First-principles data

Task: estimate the HSE result for Ru3Ti (space group P63/mmc).
Answer: calculated bandgap 0.00 eV

Task: estimate the optPBE-vdW result for AlIn2LaO6 (space group R-3).
Answer: calculated bandgap 2.45 eV

Q: What does LDA give for AgPd (space group Pmmn) (on the lattice of AuAg)?
A: The calculated bandgap is 0.00 eV.

Q: What does BEEF-vdW give for AsB5N2P2 (space group I-4m2) (at 2.5 GPa)?
A: The calculated bandgap is 0.42 eV.

Task: estimate the HSE result for Al2GaN4Sc (space group P2/m).
Answer: calculated bandgap 2.95 eV

Q: What does HISS give for RaS2 (space group C2/c) (+1.6% biaxial strain in the (001) plane)?
A: The calculated bandgap is 3.47 eV.

Q: What does HSE give for GeSi3 (space group P-4m2) (+2.4% uniaxial strain along [100], other dimensions held)?
A: The calculated bandgap is 0.96 eV.

Task: estimate the HLE17 result for F2SeSr2 (space group I4/mmm).
Answer: calculated bandgap 3.80 eV

Q: What does mBJ give for BiCl6Ga (space group P312)?
A: The calculated bandgap is 4.60 eV.

Task: estimate the HSE result for Sc2RuPd (space group P4/mmm) (on the lattice of Sc2RuNi).
Answer: calculated bandgap 0.00 eV

Task: estimate the OFR2 result for GeTiV (space group I4/mmm) (+0.5% uniaxial strain along [100]).
Answer: calculated bandgap 0.00 eV

Q: What does M05-2X give for AlNbO6Sn2 (space group Pmm2)?
A: The calculated bandgap is 4.82 eV.

When CaIn2O4 (Pnma) is measured, the band gap is 3.2 eV (powder, approximate, RuO2-loaded photocatalyst).
Task: estimate the GGA-PBEsol result for calcium indate (space group Fd-3m).
Answer: calculated bandgap 2.08 eV

Q: What does HISS+SOC give for MoTa2W (space group P4/mmm)?
A: The calculated bandgap is 0.00 eV.

Task: estimate the DD-PBE0 result for HgMgS2 (space group R-3m).
Answer: calculated bandgap 2.72 eV

Q: What does GGA-PBEsol give for Cu8Ir (space group I4/mmm) (-1.5% uniaxial strain along [110])?
A: The calculated bandgap is 0.00 eV.

Task: estimate the N12-SX result for CdHg3Te4 (space group P-4m2).
Answer: calculated bandgap 0.17 eV

Q: What does HSE give for CaNi2Zn2 (space group I4/mmm)?
A: The calculated bandgap is 0.00 eV.

Q: What does HSE give for CdAlB4 (space group Immm) (on the lattice of MgAlB4)?
A: The calculated bandgap is 0.00 eV.

Q: What does evGW0@r2SCAN give for GaSbTeZn (space group R3m)?
A: The calculated bandgap is 1.55 eV.

Task: estimate the LDA result for HfZr2TiO8 (space group I-42m).
Answer: calculated bandgap 3.45 eV

In the lab, FePd3 (Pm-3m) shows a band gap of 0 eV (a metal, no gap).
Task: estimate the optB88-vdW result for FePd3 (space group R-3m).
Answer: calculated bandgap 0.00 eV

Task: estimate the WC result for Al2B3N5 (space group I-4m2) (at 8 GPa).
Answer: calculated bandgap 2.41 eV

Task: estimate the vdW-DF-cx result for In2N (space group R-3m).
Answer: calculated bandgap 0.00 eV

Task: estimate the PBEsol0+SOC result for BGaIn4P6 (space group C222).
Answer: calculated bandgap 1.89 eV

Task: estimate the HSE result for GeNbTi (space group Pmm2).
Answer: calculated bandgap 0.00 eV

Q: What does r²SCAN give for half-Heusler HfRhSb?
A: The calculated bandgap is 1.24 eV.

Task: estimate the GGA-PBEsol result for AgCo3NbNi (space group R3m) (-0.75% biaxial strain in the (0001) plane).
Answer: calculated bandgap 0.00 eV

Task: estimate the HSE result for TiIn (space group P4/mmm) (on the lattice of TiAl).
Answer: calculated bandgap 0.00 eV

In experiments on WO3 (P21/c), the band gap is 2.8 eV (n-type).
Task: estimate the HSE result for WO3 (space group Im-3) (remark: doubtful).
Answer: calculated bandgap 1.73 eV

As measured, SrZnO2 (Pnma) has a band gap of 3.95 eV (nanostructure, optical absorption edge).
Q: What does HSE give for strontium zinc oxide (space group Pnma)?
A: The calculated bandgap is 3.86 eV.

Task: estimate the HSE result for RbLiGeF6 (space group P312) (+2.4% shear strain between [0001] and [1-100]).
Answer: calculated bandgap 8.71 eV